{"formula": "trigonal TaWMo₂S₈", "sg": "P3m1", "case": "+1% (0001) biaxial strain", "xc": "HISS", "theoretical energy gap [eV]": 0.0}
{"formula": "GaTaO4", "sg": "Cmmm", "case": "+3% uniaxial strain along [100]", "xc": "HSE06", "theoretical energy gap [eV]": 3.4, "expt.": "unstrained GaTaO4 (P2/c): band gap 4.61 eV (powder, diffuse reflectance)"}
{"formula": "trigonal Rb₂SrO₂", "sg": "P3̄m1", "xc": "B1WC", "theoretical energy gap [eV]": 1.2}
{"formula": "rhombohedral KNaBa₂Br₆", "sg": "R3", "case": "+1.5% (0001) biaxial strain, out-of-plane dimension fixed", "xc": "optPBE-vdW", "theoretical energy gap [eV]": 4.3}
{"formula": "tetragonal Ti₅Cu₃", "sg": "P4/mmm", "xc": "WC", "theoretical energy gap [eV]": 0.0}
{"formula": "triclinic In₂AlGaB₂N₆", "sg": "P1", "xc": "HISS+SOC", "theoretical energy gap [eV]": 3.5}
{"formula": "In5AlAs6", "sg": "P-4m2", "xc": "revTPSS", "remark": "doubtful: the gap is so narrow that the bands may be crossed or inverted", "theoretical energy gap [eV]": 0.1}
{"formula": "cubic calcium metasilicate perovskite", "sg": "Pm3̄m", "case": "+3% (110) biaxial strain", "xc": "optPBE-vdW", "theoretical energy gap [eV]": 2.8}
{"formula": "fcc iridium", "sg": "Fm3̄m", "case": "+0.8% (111) biaxial strain", "xc": "HSEsol", "theoretical energy gap [eV]": 0.0, "expt.": "unstrained Ir (fcc, Fm-3m): band gap 0 eV (a metal, no gap)"}
{"formula": "Ag5In", "sg": "P2/m", "xc": "r2SCAN", "theoretical energy gap [eV]": 0.0}
{"formula": "cubic ordered Ge₂.₅Si₀.₅N₄", "sg": "F4̄3m", "xc": "r2SCAN", "theoretical energy gap [eV]": 2.5}
{"formula": "hexagonal titanium arsenide", "sg": "P6̄m2", "case": "-3% (0001) biaxial strain", "xc": "HSE06", "theoretical energy gap [eV]": 0.0, "expt.": "unstrained TiAs (P63/mmc): band gap 0 eV (metallic, no gap)"}
{"formula": "monoclinic Sr₆AsN", "sg": "C2/m", "xc": "TASK", "theoretical energy gap [eV]": 0.0}
{"formula": "tetragonal Ta₄Pt", "sg": "I4/m", "xc": "HSE12s", "theoretical energy gap [eV]": 0.0}
{"formula": "4H-ZnS", "sg": "P63mc", "case": "+1% uniaxial strain along [0001]", "xc": "HSE06", "theoretical energy gap [eV]": 3.2, "expt.": "unstrained ZnS (4H, P63mc): band gap 3.85 eV"}
{"formula": "orthorhombic TaZrN₂", "sg": "Pmc2₁", "xc": "HSE06", "theoretical energy gap [eV]": 0.0}
{"formula": "tetragonal CaSnTe₂", "sg": "P4/mmm", "xc": "HLE16", "theoretical energy gap [eV]": 0.8}
{"formula": "trigonal SrMgAu₂In₂", "sg": "P3̄m1", "xc": "HSEsol+SOC", "theoretical energy gap [eV]": 0.0}
{"formula": "triclinic SrZrPbO₅", "sg": "P1̄", "case": "cell parameters taken from CaZrPbO₅", "xc": "PBEsol", "theoretical energy gap [eV]": 1.4}
{"formula": "monoclinic In₃AlSbP₃", "sg": "Pm", "xc": "r2SCAN0", "theoretical energy gap [eV]": 1.4}
{"formula": "BaSnO2", "sg": "Pmmn", "case": "on the lattice of SrSnO2", "xc": "HSE06", "theoretical energy gap [eV]": 1.9}
{"formula": "trigonal GaSc₃N₃As", "sg": "P3m1", "xc": "PBEsol", "theoretical energy gap [eV]": 0.0}
{"formula": "orthorhombic Zr₂Zn₂AlIn₃", "sg": "Fmmm", "xc": "PBEsol", "theoretical energy gap [eV]": 0.0}
{"formula": "rhombohedral CdZn₄S₃Te₂", "sg": "R3m", "case": "-1.5% (112̄0) biaxial strain", "xc": "HSE06", "theoretical energy gap [eV]": 1.3}
{"formula": "triclinic TlHGeF₆", "sg": "P1", "xc": "DD-r2SCANH", "theoretical energy gap [eV]": 8.9}
{"formula": "monoclinic Ba₂Ca₂SiGeO₈", "sg": "Pm", "xc": "HSE06", "theoretical energy gap [eV]": 5.8}
{"formula": "tetragonal AgScS₂", "sg": "I4̄2d", "xc": "HSE06", "theoretical energy gap [eV]": 2.9}
{"formula": "hexagonal TiTaAlC", "sg": "P6₃mc", "xc": "HSE12s", "theoretical energy gap [eV]": 0.0}
{"formula": "trigonal LaCu₂InO₄", "sg": "P3̄m1", "case": "-3% (0001) biaxial strain", "xc": "r2SCAN+rVV10", "theoretical energy gap [eV]": 0.8}
{"formula": "monoclinic NiWB₂", "sg": "Pm", "xc": "HISS", "theoretical energy gap [eV]": 0.0}
{"formula": "orthorhombic SbAu₃", "sg": "Pmmn", "xc": "LDA", "theoretical energy gap [eV]": 0.0}
{"formula": "Ti2RuSi2", "sg": "Immm", "case": "-0.8% biaxial strain in the (001) plane", "xc": "HSE06", "theoretical energy gap [eV]": 0.0}